Simulation summary

Task: estimate the MACE-MPA-0 (machine-learned potential) result for Hf6Ga2Si (P4/mmm).
Answer: K0 104 GPa

Task: estimate the r2SCAN+D3(BJ) result for TaW3Se8 (Pmm2).
Answer: cell parameter a 3.339 angstrom, b-axis lattice constant 12.96 angstrom, c lattice constant 5.786 angstrom, density 9.047 g cm⁻³, mean nearest-neighbour (NN) spacing 2.539 angstrom and shortest W–neighbor distance in the first coordination shell 2.531 angstrom

Task: estimate the N12 result for Co4In3Sn3 (P2/c).
Answer: electronic density of states near the Fermi level (within about 0.4 eV) 0.708 states/eV per atom

Task: estimate the DFT-PBEsol result for Ti2N2Te (P-3m1).
Answer: electronic density of states near the Fermi level (within about 0.2 eV) 0.317 states/eV per atom, Hill shear modulus 63.82 GPa, modulus of elasticity (Hill average) 165.1 GPa, c11 250.8 GPa, c12 154.3 GPa and c13 63.45 GPa

Task: estimate the hybrid DFT (HSE06) result for In3AlN3Sb (P3m1).
Answer: electronic density of states near the Fermi level (within about 0.2 eV) 0.122 states/eV per atom

Task: estimate the r2SCAN+rVV10 result for SnReSe4 (C2/m).
Answer: atomic volume 24.2 Å3/atom

Q: What does hybrid DFT (HSE06) give for Ba2MnO3 (P-3m1) (at a pressure of 8 GPa)?
A: The c lattice constant is 8.772 angstrom, the density is 6.559 g cm⁻³, the mean nearest-neighbour (NN) spacing is 2.474 angstrom, the shortest O–neighbor distance in the first coordination shell is 2.325 angstrom, the maximum first-shell O–neighbour separation r_max is 2.635 angstrom and the volume change is -7.208 %.

Q: What does DFT-PBEsol give for SrCu3Ge4O12 (Im-3) (under biaxial strain of +2% in the (001) plane)?
A: The largest local spin magnetic moment μ_spin is 0.611 μ_B, the energy difference ΔE with respect to the unstrained lattice is 9.603 meV atom⁻¹ and the mean in-plane stress (negative in compression) is 8.188 GPa.

Q: What does MACE-MPA-0 (machine-learned potential) give for Nb15V (Cmmm) (remark: without LO-TO splitting)?
A: The maximum zone-center phonon frequency (no LO-TO splitting) is 220 cm-1.

Q: What does r2SCAN-L give for Cu2HgSnS4 (I-42m) (-2% biaxial strain in the (001) plane)?
A: The energy difference ΔE with respect to the unstrained lattice is 3.499 meV atom⁻¹ and the mean in-plane stress (negative in compression) is -1.391 GPa.

Task: estimate the rVV10 result for C6H16O14 (P-1) (under biaxial strain of -1.5% in the (001) plane).
Answer: atomic volume 7.2 Å3/atom
When unstrained C6H16O14 (P-1) is measured, the volume is 7.50 Å³/atom (295 K, diffraction).

Task: estimate the PET-OMat-S (machine-learned potential) result for CeNi (Cmcm) (uniaxial strain ∥ [010]: -0.5%).
Answer: atomic volume 20.2 Å3/atom

Q: What does DFT-PBEsol give for La2TaN3O (Immm)?
A: The atomic volume is 14.6 Å3/atom.

Task: estimate the PET-OMat-S (machine-learned potential) result for Sr2GaSe4 (P21/c).
Answer: K0 31 GPa

Q: What does r2SCAN+D3(BJ) give for C23H11F5Te2S2 (P-1)?
A: The Hill shear modulus is 4.05 GPa, the modulus of elasticity (Hill average) is 10.72 GPa and the Poisson's ratio (Voigt–Reuss–Hill average) is 0.323.

Task: estimate the DFT (r2SCAN) result for Hf3Zr3CoBi2 (P-62m).
Answer: atomic volume 21.6 Å3/atom

Task: estimate the MACE-MPA-0 (machine-learned potential) result for Co7Ag (P-6m2).
Answer: Hill shear modulus 70.28 GPa, modulus of elasticity (Hill average) 186.1 GPa, c11 279.2 GPa, c12 134.4 GPa, c13 108.9 GPa and c33 324.2 GPa

Q: What does PET-MAD-S 1.6 (machine-learned potential) give for Al3BNP3 (Cm) (under biaxial strain of +1% in the (010) plane)?
A: The energy difference ΔE with respect to the unstrained lattice is 2.332 meV atom⁻¹ and the mean in-plane stress (negative in compression) is 2.341 GPa.

Task: estimate the hybrid DFT (HSE06) result for Nb3S (Pm-3n).
Answer: formation energy from the elements -0.25 eV atom⁻¹

Q: What does hybrid DFT (HSE06) give for ilmenite-type CaSnO3 (under biaxial strain of -3% in the (0001) plane)?
A: The calculated band-gap energy is 5.19 eV.
Measurements on unstrained CaSnO3 (R-3) find a band gap of 4.4 eV (powder, optical absorption).

Q: What does MACE-MPA-0 (machine-learned potential) give for Mn2FeMoO6 (R3)?
A: The K0 is 108 GPa.

Task: estimate the r2SCAN-L result for Mg2ZrAu (I4/mmm).
Answer: atomic volume 20.0 Å3/atom

Q: What does DFT (r2SCAN) give for Ag3Al5 (Pmmm)?
A: The atomic volume is 16.5 Å3/atom.

Task: estimate the DFT (LDA) result for Ta5Mo2 (R-3m).
Answer: electronic density of states near the Fermi level (within about 0.2 eV) 0.981 states/eV per atom